Simulation summary

According to r2SCAN+rVV10, CCl₂CrMo (P2/m, #10) has a volume per atom of 15.7 Å³ per atom.
At the PBE level, LaAuIn2 (Cmcm) shows a volume per atom of 25.2 Å³ per atom.
At the r2SCAN+rVV10 level, Cs₃O₄Ru (Imm2, #44) shows a volume per atom of 23.8 Å³ per atom.
At the r2SCAN level, AlCs₃S₃ (C2/m, #12) shows a volume per atom of 35.3 Å³ per atom.
According to r2SCAN, Fe₆Li₄O₁₁ (P2₁, #4) has a volume per atom of 11.7 Å³ per atom.
According to r2SCAN, Cu₃LiO₆Ru₂ (C2/m, #12) has a volume per atom of 11.1 Å³ per atom.
At the r2SCAN+rVV10 level, LaTh2H6 (P-3m1) shows a volume per atom of 14.0 Å³ per atom.
According to PBE, Ru2CrSi (Fm-3m) has a volume per atom of 12.9 Å³ per atom.
According to r2SCAN, AsMnPt (P4/nmm, #129) has a volume per atom of 16.5 Å³ per atom.
According to r2SCAN, LaNi2Sn2 (P21/m) (no spin) has a volume per atom of 20.3 Å³ per atom.
At the r2SCAN level, GeNi₃Pt₃Si₂ (P6̄2m, #189) (spin-unpolarized) shows a volume per atom of 12.9 Å³ per atom.
According to r2SCAN, tantalum diboride (P6̄m2, #187) has a volume per atom of 10.0 Å³ per atom. When TaB2 (P6/mmm) is measured, the volume is 8.90 Å³/atom (diffraction).